DFT results

Task: estimate the DFT-r2SCAN result for SbSc (P63/mmc).
Answer: enthalpy of formation -1.12 eV/atom
Experimentally, SbSc (Fm-3m) has a formation enthalpy of -224 kJ/mol (298 K, direct synthesis calorimetry).

Q: What does r2SCAN+D4 give for Ge(NH3)Br2 (Cm)?
A: The theoretical density is 3.13 g/cc and the decomposition energy ΔEd (compound minus competing phases) is 11 meV atom⁻¹.

Task: estimate the DFT-r2SCAN result for AuF6Li (R-3).
Answer: magnetic moment per atom 0.00 μB per atom

Q: What does r2SCAN+rVV10 give for Cl6Pb2Sr (P31m)?
A: The magnetic moment per atom is 0.00 μB per atom.